1. holmium manganite in P63cm: r2SCAN+rVV10 volume 12.1 Å³/atom; vs expt.: volume = 12.43 Å³/atom (diffraction)
2. spinel ZnCr2Se4: DFT-PBEsol volume 20.0 Å³/atom
3. cesium nitrate in P31: DFT (LDA) volume 15.6 Å³/atom; vs expt.: volume = 18.00 Å³/atom (diffraction)
4. rock-salt lithium bromide: DFT-r2SCAN volume 20.6 Å³/atom; vs expt.: volume = 20.81 Å³/atom (diffraction)
5. lutetium oxide in Ia-3: PBE+D3 volume 14.0 Å³/atom; vs expt.: volume = 14.04 Å³/atom (diffraction)
6. Ca3Fe2Si3O12 garnet: DFT-r2SCAN volume 11.0 Å³/atom; vs expt.: volume = 10.97 Å³/atom (293 K, diffraction)
7. antifluorite lithium oxide: RPBE volume 8.6 Å³/atom; vs expt.: volume = 8.23 Å³/atom (diffraction)
8. γ-nickel: vdW-DF2 volume 11.8 Å³/atom; vs expt.: volume = 10.94 Å³/atom (293 K, diffraction)
9. CuHg(SeO3)2 in P21/c: RPBE (remark: it relaxed far from the starting structure) volume 23.1 Å³/atom; vs expt.: volume = 14.51 Å³/atom (293 K, diffraction)
10. La3Ni in Pnma: PBE+D3 volume 28.5 Å³/atom
11. triniobium octabromide in R-3m: SCAN volume 26.8 Å³/atom; vs expt.: volume = 25.64 Å³/atom (diffraction)
12. Sc5 Sn3 in P63/mcm: HSEsol volume 22.7 Å³/atom; vs expt.: volume = 22.85 Å³/atom (diffraction)
13. hcp gadolinium: optB88-vdW volume 31.9 Å³/atom; vs expt.: volume = 33.05 Å³/atom (106 K, diffraction)
14. HoRh2 in Fd-3m: revTPSS volume 17.1 Å³/atom; vs expt.: volume = 17.06 Å³/atom (diffraction)
15. cubic dysprosium oxide: revPBE+D3 volume 14.9 Å³/atom; vs expt.: volume = 15.01 Å³/atom (diffraction)
16. cubic Laves phase lanthanum dialuminide: BEEF-vdW volume 22.4 Å³/atom
17. fluorite-type yttrium dihydride: HSEsol volume 11.4 Å³/atom; vs expt.: volume = 12.02 Å³/atom (diffraction)
18. spinel FeV2O4: r2SCAN+D4 volume 10.4 Å³/atom; vs expt.: volume = 10.79 Å³/atom (diffraction)
19. 2H-tin disulfide in P-3m1: SCAN volume 24.0 Å³/atom
20. Al3 Pt2 in P-3m1: r2SCAN+D3 volume 15.7 Å³/atom
21. V6O13 in C2/m: vdW-DF3-opt2 volume 11.4 Å³/atom; vs expt.: volume = 11.49 Å³/atom (diffraction)
22. tungsten tetrachloride in C2/m: r2SCAN0 volume 24.8 Å³/atom
23. B1 calcium telluride: r2SCAN+rVV10, at 300 K with vibrations volume 32.4 Å³/atom; vs expt.: volume = 31.93 Å³/atom (diffraction)
24. brownmillerite-type Sr2Co2O5 in Ima2: r2SCANh volume 13.2 Å³/atom; vs expt.: volume = 13.36 Å³/atom (diffraction)